Calculated properties

Formula  Space group  Case  Method  Remark  Result  observed
MnFe5Pt6  Cmmm  -  SevenNet-0 (machine-learned potential)  not the ground state  lowest q = 0 optical phonon frequency ν_opt (minus sign if imaginary) -60.72 cm⁻¹  -
L12 CoPt3  -  -  HSE06  -  net magnetization 0.74 μB/atom  saturation moment per atom 0.7 μB
ZnGa2SSe3  P1, No. 1  -  TASK  -  calculated band gap 3.02 eV  -
D022-TiNi3  -  -  PET-OMat-S (machine-learned potential)  -  cell volume per atom 11.7 Å³/atom  TiNi3 (P63/mmc): volume 11.67 Å³/atom (diffraction)
Y2Zn17  R-3m  -  BEEF-vdW  -  cell volume per atom 16.4 Å³/atom  volume 16.07 Å³/atom (diffraction)
HfCrIr6  P4/mmm, No. 123  -  HSE06  -  net magnetization 0.19 μB/atom  -
TiHfSn2S8  P2/m, No. 10  on the lattice of TiVSn2S8  LDA  -  density of states N(E) averaged over approximately E_F ± 0.4 eV 0.214 states/eV per atom  -
Ag7Al3  C2/m, No. 12  +2.25% shear strain between [001] and [010]  BEEF-vdW  doubtful  density of states N(E) averaged over approximately E_F ± 0.2 eV 0.243 states/eV per atom  -
Ir2CoAl3  P4/mmm, No. 123  -  r2SCAN  -  E_f -0.92 eV atom⁻¹  -
Sc2InTe  P63/mmc, No. 194  on the lattice of Sc2InSe  r2SCAN  -  compression modulus 101 GPa  -
Sr2CaBr6  C2/m, No. 12  +1.5% uniaxial strain along [001]  r2SCAN0  -  calculated band gap 6.50 eV  -
Heusler MnCo2Ge  -  -1.6% biaxial strain in the (001) plane  r2SCAN  -  density of states N(E) averaged over approximately E_F ± 0.2 eV 0.312 states/eV per atom; average Fermi velocity 5.427 10⁵ m/s; spin polarization near the Fermi level 80.69 %; largest on-site spin moment 3.233 Bohr magnetons; strain energy per atom 5.496 meV/atom; average in-plane stress (tensile positive) -4.640 GPa  unstrained MnCo2Ge (L21, Fm-3m): ordered moment 3.6 μB (for Mn)
tetragonal rutile-type SnO2  -  on the lattice of ZrO2  GW (G0W0 from PBEsol)  -  calculated minimum direct band gap 1.828 eV  unstrained SnO2 (P42/mnm): band gap 3.6 eV (bulk)
La4PdIrSn8  Cm, No. 8  -  PBEsol  -  cell volume per atom 26.2 Å³/atom  -
EuNiGe3  I4mm, No. 107  -  PET-OMat-S (machine-learned potential)  -  cell volume per atom 18.8 Å³/atom  -
Li4Sr4Bi3Sb  I4mm, No. 107  +1.5% uniaxial strain along [100], other dimensions held  BLYP+D3(BJ)  doubtful  conduction-band effective mass 0.50 mₑ  -